The (11-20) facet of TlAlPAs in P3m1, No. 156 (d_slab = 8.2 Å) was studied in PBE0@PBE, where its ionization energy equals 6.02 eV.

Within PBE+D3, a freestanding sheet of ordered GaSe₀.₅S₀.₅ in Cm, No. 8 (number of layers: 2) (remark: doubtful) is found to have an ionization energy of 5.47 eV.

Within LDA, a freestanding sheet of WMoSe₂Te₂ in Cm, No. 8 (number of layers: 2) is found to have an ionization energy of 5.13 eV.

Within PBEsol, the (11-20) facet of MnZnSe₂ in P3m1, No. 156 (d_slab = 8.1 Å) is found to have an ionization energy of 4.97 eV.

The (11-20) facet of Li₂Zn₂PAs in R3m, No. 160 (d_slab = 8.3 Å) was studied in HSE06, where its ionization energy equals 4.50 eV.

The (100) surface of Si3GeSn2 in Imm2 (6.2 Å film, hydrogen-capped) was studied in PBE, where its ionization energy equals 4.49 eV.

Within PBE, the (110) facet of Cs₂HgO₂ in I4/mmm, No. 139 (d_slab = 12.8 Å) is found to have an ionization energy of 3.58 eV.

The (11-20) surface of ferroelectric LiTaO3 in R3c (7.8 Å film) was studied in PBE, where its ionization energy equals 6.99 eV.

A freestanding sheet of BSb in Fmm2, No. 42 (number of layers: 3) was studied in LDA (remark: doubtful: the cells may differ in a second way, such as a distortion that only some of them made, so their differences needn't come from the stated change), where its ionization energy equals 5.07 eV.

A sheet of WMoTe4 was studied in BLYP, where its ionization energy equals 4.59 eV.

Within PBEsol+D3(BJ), a freestanding sheet of CdCl₂ in R-3m, No. 166 (number of layers: 2) is found to have an ionization energy of 7.96 eV.

Within PBEsol, the (100) facet of Ti₂CO₂ in I-4m2, No. 119 (d_slab = 9.8 Å) is found to have an ionization energy of 4.36 eV.

The (110) facet of Li₃Sb in Fm-3m, No. 225 (d_slab = 18.5 Å) was studied in TPSS, where its ionization energy equals 3.92 eV. As measured, Li3Sb (α, Na3As type, P63/mmc) has an ionisation energy of 3.9 eV (photoemissive threshold).

A sheet of orthorhombic GeS in Pnma (2 layers) was studied in PBE0@PBE, where its ionization energy equals 5.64 eV. Experimentally, GeS (orthorhombic (GeS-type, Pnma)) has an ionisation energy of 5.7 eV (photoemission).

A sheet of FePTe3 in C2/m (1 layer) was studied in r2SCAN, where its ionization energy equals 5.10 eV.

Within PBE, the (010) surface of Al3BP4 in Cm (7.4 Å film) is found to have an ionization energy of 5.58 eV.

Within PBE+rVV10L, a freestanding sheet of MoSeTe in R3m, No. 160 (number of layers: 2) (remark: doubtful) is found to have an ionization energy of 5.39 eV.

Within rSCAN, the (101) facet of t-HfO₂ (d_slab = 11.7 Å) is found to have an ionization energy of 7.17 eV.

Within HSE03, the (010) facet of AgAlSSe in Cc, No. 9 (d_slab = 8.3 Å) is found to have an ionization energy of 6.29 eV.

A freestanding sheet of 1T-PtSe₂ in P-3m1, No. 164 (number of layers: 2) was studied in PBE, where its ionization energy equals 4.80 eV.

The (010) facet of ordered In₀.₂₅Ga₀.₇₅As in Cm, No. 8 (d_slab = 8.3 Å) was studied in PBE, where its ionization energy equals 5.13 eV.

Within HSE06@PBE, the (11-20) surface of MgZnO2 in P3m1 (9.8 Å film) is found to have an ionization energy of 7.23 eV.

Within PBE0@PBE, the (010) facet of ordered Ga₀.₅Al₀.₅As in Pmc2₁, No. 26 (d_slab = 6.9 Å) is found to have an ionization energy of 5.89 eV.

The (010) facet of B₄N₃P in Cm, No. 8 (d_slab = 4.1 Å) was studied in PBEsol, where its ionization energy equals 5.86 eV.

The (11-20) facet of HgCdSTe in P3m1, No. 156 (d_slab = 8.7 Å) was studied in PBEsol, where its ionization energy equals 5.40 eV.

Within LDA, the (100) facet of anatase-type SnO₂ (d_slab = 8.0 Å) is found to have an ionization energy of 7.15 eV. When SnO2 (rutile, P42/mnm) is measured, the ionisation energy is 8.5 eV.

The (0001) facet of GaAlO₃ in R-3, No. 148 (d_slab = 4.5 Å) was studied in WC, where its ionization energy equals 6.01 eV.

Within HSE06@PBE, the (010) surface of InGaN2 in Cm (15.1 Å film) is found to have an ionization energy of 6.26 eV.

Within PBE, the (010) facet of GaAl₂As₃ in Imm2, No. 44 (d_slab = 12.2 Å) is found to have an ionization energy of 5.15 eV.

Within PBE, the (100) facet of Ga₃AsSb₂ in Imm2, No. 44 (d_slab = 8.6 Å) is found to have an ionization energy of 4.69 eV.

The (111) surface of vacancy-ordered double perovskite Rb2SnBr6 in Fm-3m (12.7 Å film) was studied in LDA, where its ionization energy equals 6.15 eV.

Within HSE06@PBE, the (100) facet of ordered Ga₀.₅Al₀.₅N in Pmn2₁, No. 31 (d_slab = 4.7 Å) is found to have an ionization energy of 6.34 eV.